First-principles data

Formula & Symmetry & Case & Method & Cell volume per atom [Å3/atom] & experiment \\
\hline
WMo2VTe8 & Pm & +0.5% biaxial strain in the (001) plane & PBE+D3(BJ) & 24.0 & - \\
As₃Nb₄P & No. 1 & ordered P1 structure with 44% unlike-atom pairs & DFT (PBEsol) & 16.7 & - \\
AgP2 & P21/c & -1% biaxial strain in the (001) plane & PET-MAD-S 1.6 (machine-learned potential) & 18.8 & unstrained AgP2 (P21/c): volume 18.76 Å³/atom (diffraction) \\
C₆GeSi₇ & No. 160 & at 8 GPa & rev-vdW-DF2 & 11.2 & - \\
W3MoSe8 & Pmm2 & +3.6% uniaxial strain along [010] & GFN1-xTB (tight binding) & 19.7 & - \\
O₆Pb₂SnTi & No. 107 & - & DFT (PBEsol) & 12.9 & - \\
As₃Ga₂In₂Sb & No. 38 & - & PET-OMAD-S (machine-learned potential) & 26.9 & - \\
magnesite (MgCO3) & R-3c & - & DFT-LDA & 9.1 & volume 9.32 Å³/atom (diffraction) \\
CdO₆SnTi₂ & No. 146 & - & SevenNet-0 (machine-learned potential) & 13.0 & - \\
AsB₂N & No. 115 & - & r2SCAN meta-GGA & 9.6 & - \\
potassium hexafluorobismuthate & No. 132 & at 8 GPa & DFT (PBEsol) & 14.4 & KBiF6 (P-4c2) at ambient pressure: volume 17.33 Å³/atom (diffraction) \\
CuH₂O₂Rb & No. 5 & - & DFT (PBEsol) & 15.7 & - \\
rhombohedral bismuth & No. 166 & -1% equibiaxial strain in (0001) & vdW-DF & 41.0 & unstrained Bi (R-3m): volume 35.38 Å³/atom (diffraction) \\
MgCuP & Pnma & -1% biaxial strain in the (100) plane & SevenNet-l3i5 (machine-learned potential) & 14.8 & - \\
CdZn2O3 & Cm & +2.25% uniaxial strain along [100] & PBE+D3 & 13.6 & - \\
GaIn₂P₃ & No. 44 & - & DFT (PBE) & 24.7 & - \\
zircon (ZrSiO₄) & - & uniaxially strained by +0.75% along [001] & rigid-ion Morse (force field) & 11.0 & unstrained ZrSiO4 (I41/amd): volume 10.90 Å³/atom (diffraction) \\
BiCCaN & No. 160 & - & DFT (PBEsol) & 23.1 & - \\
InGaN2 & Pmc21 & -1% uniaxial strain along [001] & PET-MAD-S 1.6+D3(BJ) (machine-learned potential) & 13.1 & - \\
CoMoNbRu & No. 47 & -2.4% equibiaxial strain in (001) & DFT (PBEsol) & 13.8 & - \\
AlN₈ScY₆ & No. 12 & - & PET-OMAD-S (machine-learned potential) & 13.2 & - \\
In3GaTeSe3 & Pm & -0.75% biaxial strain in the (001) plane & PBE+D3(BJ) & 29.1 & - \\
CIn₂O & No. 187 & - & MACE-MPA-0 (machine-learned potential) & 15.7 & - \\
magnesium germanium nitride & No. 160 & - & r2SCAN meta-GGA & 11.9 & - \\
Hf2ZrTiO8 & Pmm2 & - & MACE-MPA-0 (machine-learned potential) & 11.2 & - \\
Ga₃InO₆ & No. 8 & - & MACE-MPA-0+D3(BJ) (machine-learned potential) & 11.6 & - \\
GeSi2 & Cm & +1% uniaxial strain along [100] & PET-MAD-S 1.6 (machine-learned potential) & 21.1 & - \\
zinc-blende GeSi & No. 216 & - & DFT (PBEsol) & 21.5 & - \\
GeSi4 & Imma & - & PET-OMat-S (machine-learned potential) & 21.0 & - \\
alpha-zinc phosphide & No. 137 & +2% equibiaxial strain in (100) & DFT (PBEsol) & 18.4 & unstrained Zn3P2 (P42/nmc): volume 18.59 Å³/atom (diffraction) \\
As₂CrMnNi₂ & No. 189 & +1.5% equibiaxial strain in (0001) & PET-OMat-S (machine-learned potential) & 13.5 & - \\
KPdS6I & P312 & - & MACE-MPA-0 (machine-learned potential) & 29.5 & - \\